Calculated properties

Task: estimate the GGA-PBEsol result for trigonal CsRbCaFeH₆ in P3m1.
Answer: electron band mass 0.62 m_e

Task: estimate the PET-OMat-S (machine-learned potential) result for Ta4InC2As in P-6m2.
Answer: bulk modulus 180 GPa

Q: What does GGA-PBEsol give for orthorhombic Ti₇CoCu₈ in Pmm2 (uniaxial strain ε = -1.5% along [001])?
A: The density of electronic states g(E) within roughly 0.4 eV on either side of the Fermi level is 0.685 states/eV per atom, the strain energy Es is 1.085 meV/atom and the uniaxial stress (+ tensile, − compressive) is -1.575 GPa.

Task: estimate the GGA-PBEsol result for orthorhombic MnFePtNi in Pmmm (at p = 1.5 GPa).
Answer: a-axis length 3.634 angstrom, unit-cell parameter b 3.656 angstrom, lattice parameter c 3.686 angstrom, crystallographic density Dx 12.36 g/cm3, nearest-neighbor distance averaged over all atoms 2.577 angstrom and smallest first-neighbour distance of platinum 2.577 angstrom

Task: estimate the r²SCAN result for tetragonal ScRu₂Sb₂ in I4/mmm.
Answer: crystallographic density Dx 8.000 g/cm3, nearest-neighbor distance averaged over all atoms 2.705 angstrom, a-axis length 4.342 angstrom, lattice parameter c 10.80 angstrom and average Sb-site bond length (5 nearest neighbors) 2.585 angstrom

Task: estimate the r2SCAN+D3(BJ) result for alpha-Bi₂SeO₅.
Answer: a-axis length 11.36 angstrom, unit-cell parameter b 16.27 angstrom, lattice parameter c 5.480 angstrom, crystallographic density Dx 7.567 g/cm3, nearest-neighbor distance averaged over all atoms 1.928 angstrom and smallest first-neighbour distance of oxygen 1.696 angstrom
Experimentally, it has a = 11.425, b = 16.244, c = 5.487 Å (293 K, diffraction, on the paper's own axes).

Task: estimate the GGA-PBEsol result for triclinic Cd₄Hf₃SnO₁₂ in P1̄ (uniaxial strain ε = +1.5% along [001]).
Answer: computed bandgap energy 2.11 eV

Q: What does GGA-PBEsol give for La6Al2NO in Fm-3m (-2% biaxial strain in the (110) plane) (remark: doubtful)?
A: The density of electronic states g(E) within roughly 0.2 eV on either side of the Fermi level is 0.455 states/eV per atom.